DFT results

Q: What does HSE06@PBE give for Li2CaSiO4 (space group I-42m)?
A: The computed band gap is 7.2 eV.

Task: estimate the PBEsol result for CuCd (space group P4/mmm) (on the lattice of PdCd).
Answer: computed band gap 0.0 eV

In the lab, GeO2 (P42/mnm) shows a band gap of 4.68 eV (rutile).
Task: estimate the revPBE+D3(BJ) result for rutile GeO2 (space group P42/mnm) (input structure in space group 58, Pnnm).
Answer: computed band gap 1.4 eV

Q: What does PBE0@PBE give for AlBNP (space group R3m)?
A: The computed band gap is 2.1 eV.

Measurements on unstrained Pt (Fm-3m) find a band gap of 0 eV (a metal, no gap).
Q: What does LDA give for face-centered cubic Pt (uniaxial strain ∥ [110]: +3%)?
A: The computed band gap is 0.0 eV.

Experiment gives Ag2O (Pn-3m) at ambient pressure a band gap of 1.2 eV.
Task: estimate the r²SCANh result for cubic Ag2O (space group Pn-3m) (at 3 GPa).
Answer: computed band gap 1.0 eV

Q: What does rev-vdW-DF2 give for VTiC (space group R3m) (at the lattice parameters of ZrTiC)?
A: The computed band gap is 0.0 eV.

In the lab, TiH2 (Fm-3m) at ambient pressure shows a band gap of 0 eV (metallic, no gap).
Q: What does PBE give for δ-TiH2 (space group Fm-3m) (3 GPa)?
A: The computed band gap is 0.0 eV.